Computed values

1. GaO (gallium monoxide) [P63/mmc, hexagonal]: hybrid DFT (HSE06) atomic volume 14 Å^3/atom
2. B3Be [P-43m, cubic], non-spin-polarized: DFT (PBE) atomic volume 7 Å^3/atom
3. CuGaGd [Pnma, orthorhombic]: DFT (r2SCAN) atomic volume 19 Å^3/atom
4. Li5AuI6 [P3m1]: r²SCAN+rVV10 atomic volume 32 Å^3/atom
5. F4K2OTe [Cmcm, orthorhombic]: r²SCAN+rVV10 atomic volume 17 Å^3/atom; vs experiment: volume 17.95 Å³/atom (diffraction)
6. B3AsO6 [C2]: DFT (PBE) atomic volume 37 Å^3/atom
7. AlH5O6Si [P1, triclinic]: r²SCAN+rVV10 atomic volume 7 Å^3/atom
8. AsKLi2 [Pmmn, orthorhombic]: hybrid DFT (HSE06) atomic volume 23 Å^3/atom
9. Bi2La [I4/mmm, tetragonal]: r²SCAN+rVV10 atomic volume 33 Å^3/atom
10. F5MgPdRb [Imma, orthorhombic]: r²SCAN+rVV10 atomic volume 15 Å^3/atom
11. NiTa4Te4 [P4/m, tetragonal]: r²SCAN+rVV10 atomic volume 29 Å^3/atom
12. LiNiSi2 [Fm-3m, cubic]: DFT (PBE) atomic volume 12 Å^3/atom